{"compound": "MoKO3F", "space_group": "P21/m, #11", "method": "r2SCAN", "mean Bader atomic volume of potassium [Å3]": 19.2, "mean Bader atomic volume of molybdenum [Å3]": 9.2, "mean Bader atomic volume of oxygen [Å3]": 16.8, "mean Bader atomic volume of fluorine [Å3]": 14.3}
{"compound": "ZnIrBa3", "space_group": "P21/m, #11", "method": "r2SCAN+rVV10", "mean Bader atomic volume of barium [Å3]": 38.0, "mean Bader atomic volume of iridium [Å3]": 38.3, "mean Bader atomic volume of zinc [Å3]": 37.8}
{"compound": "Pd6Sr2SiP", "space_group": "R-3m, #166", "method": "r2SCAN", "⟨ε_2^inter⟩ (800–2500 nm)": 26}
{"compound": "AlPd3La2Si4", "space_group": "P-4m2, #115", "method": "r2SCAN", "principal EFG component V_zz at the La site [×10²¹ V/m²]": 5.87, "EFG asymmetry (La)": 0.47, "modulus of the lanthanum nuclear quadrupole coupling e²Qq/h [MHz]": 29.2, "frequency of the uppermost La NQR line [MHz]": 6.13, "principal EFG component V_zz at the Al site [×10²¹ V/m²]": -1.60, "EFG asymmetry (Al)": 0.00}
{"compound": "ZnPtBa", "space_group": "P63/mmc, #194", "method": "r2SCAN", "density of states at the Fermi level [per eV per atom]": 0.39}
{"compound": "tin monosulfide", "space_group": "I4/m, #87", "method": "r2SCAN+rVV10", "cell volume per atom [Å³/atom]": 29.2, "lab value": "SnS (Pnma): volume 24.19 Å³/atom (diffraction)"}
{"compound": "CmO(OH)", "space_group": "P21/m, #11", "method": "r2SCAN", "m_e*[010] [m₀]": 0.39, "conduction-band effective mass at 15° from [10−1] [m₀]": 0.49, "conduction-band effective mass at 6° from [101] [m₀]": 0.53}
{"compound": "SnRh2BaAs", "space_group": "I4mm, #107", "method": "r2SCAN", "mean Bader effective charge Q_B of Ba [e]": 1.30, "mean Bader effective charge Q_B of Rh [e]": -0.45, "mean Bader effective charge Q_B of Sn [e]": -0.01, "mean Bader effective charge Q_B of As [e]": -0.38}
{"compound": "Fe2Ti3VP6O24", "space_group": "P1, #1", "method": "r2SCAN+U", "elastic modulus c45 [GPa]": -1.0, "elastic modulus c46 [GPa]": -1.5, "elastic modulus c56 [GPa]": 1.0}
{"compound": "Ce3PuO7", "space_group": "Cmcm", "method": "r2SCAN+U", "plasma frequency ω_p [eV]": 0.32, "root-mean-square Fermi velocity [×10⁵ m/s]": 0.21, "resistivity–mean free path product (ρλ) [×10⁻¹⁶ Ω m²]": 114, "minimum plasma energy ħω_p [eV]": 0.21, "maximum plasma energy ħω_p [eV]": 0.44, "best-axis ρλ [×10⁻¹⁶ Ω m²]": 57.7}
{"compound": "ZrBaI6", "space_group": "C2/m, #12", "method": "r2SCAN+rVV10", "mean Bader atomic volume of barium [Å3]": 30.0, "mean Bader atomic volume of zirconium [Å3]": 14.2, "mean Bader atomic volume of iodine [Å3]": 51.6}
{"compound": "NiMn2Ge2", "space_group": "Pmc21, #26", "method": "r2SCAN", "occupation n_3d per Mn atom": 5.7, "normalized first moment of the occupied Mn 3d projected density of states about E_F [eV]": -2.93, "occupation n_3d per Ni atom": 8.9, "normalized first moment of the occupied Ni 3d projected density of states about E_F [eV]": -1.83, "occupation n_4s per Ge atom": 1.5, "normalized first moment of the occupied Ge 4s projected density of states about E_F [eV]": -9.18}